How well do first-principles methods describe TlGaSe2 (Cc)?

Volume: calculated: r2SCAN+rVV10 27.72 Å³/atom | measured: 27.91 Å³/atom (diffraction)